When NbW3Mo6(010) surface in P2_1/m, No. 11 (t_film = 6.7 Å) is calculated with HSE12s, the N(E) within ~0.2 eV of EF is 0.712 states/eV per atom.

We ran hybrid DFT (HSE06) on Ru2Co5Ni3 in P3m1, No. 156 (remark: doubtful) and found that its ΔEf is 0.02 eV atom⁻¹.

We ran DFT (r2SCAN) on Cu2ZnSnSe2Te2 in Fmm2, No. 42 and found that its N(E) within ~0.4 eV of EF is 0.140 states/eV per atom.

We ran DFT (PBEsol) on CsLaIn2I6 in R3, No. 146 and found that its ΔEf is -1.24 eV atom⁻¹.

We ran hybrid DFT (HSE06) on a substitutional Sc impurity (Sc_Ti) (site 1 of 2) in Ti in C2/m, No. 12 (1/36 substitution) and found that its ΔE_sub is 0.45 eV.

We ran DFT (PBEsol) on a neutral vacant Sr site (Va_Sr) in SrMg3Cu in P2_1/m, No. 11 (supercell size: 60 atoms) and found that its N(E) within ~0.4 eV of EF is 0.543 states/eV per atom.

We ran DFT (PBEsol) on ScPt3Al2(10-10) surface in P6_3/mmc, No. 194 (t_film = 7.4 Å) and found that its surface energy γ is 2.09 J m⁻².

When VAu in P2_1/m, No. 11 is calculated with rMGGAC, the N(E) within ~0.2 eV of EF is 0.692 states/eV per atom and the Fermi-surface average of vF is 3.676 10⁵ m/s.

We ran r2SCAN+rVV10 on a neutral interstitial Li atom (Li_i) in HgNO3I in Pnma, No. 62 (pure-element reservoirs, 48-atom supercell) (remark: doubtful: a missing or small moment may come from starting with too little spin, or none) and found that its formation energy E_f is -1.49 eV.

When Ba3CaO4 in Pm-3m, No. 221 is calculated with SCAN+rVV10, the volume per atom is 19.5 Å^3/atom.

When a neutral vacant O site (Va_O) (next to 2 Ru) in LiBa3Ru2O9 in P-3m1, No. 164 (supercell size: 30 atoms) is calculated with DFT (r2SCAN), the mean radial displacement of the defect's first coordination shell (positive outward) is 0.170 Å and the maximum displacement of a host atom from its unrelaxed position is 0.176 Å.

When Bi substituting for Mo (next to 4 S and 2 Se) in Ta2Mo3S5Se5 in P1 (1 in 6) is calculated with SevenNet-0 (machine-learned potential) (remark: doubtful: it includes the strain energy of another functional's geometry), the ΔE_sub is 3.30 eV.

When substitutional Sb on the Si site (Sb_Si) in Y2Cr2CSi2 in C2/m, No. 12 (1/8 substitution) is calculated with DFT-LDA, the N(E) within ~0.4 eV of EF is 0.572 states/eV per atom.

As measured, BiIO4 (Pca21) has a = 5.658, b = 11.039, c = 5.748 Å (296 K, diffraction, on the paper's own axes). When BiIO4 in Pca21 is calculated with r2SCAN+D3(BJ), the a-axis lattice constant is 5.632 Å, the unit cell dimension b is 11.05 Å and the c is 5.712 Å.

When substitutional Se on the O site (Se_O) (next to 1 Mg and 3 Sn) in Mg3Sn2ZnO6 in Pm, No. 6 (1/24 substitution) is calculated with DFT-LDA (remark: doubtful: it includes the strain energy of another functional's geometry), the ΔE_sub is 3.90 eV.

When Zr3GaO(100) surface in Cmcm, No. 63 (t_film = 5.2 Å) is calculated with hybrid DFT (HSE06) (remark: doubtful: it includes the strain energy of another functional's geometry), the surface energy γ is 1.91 J m⁻².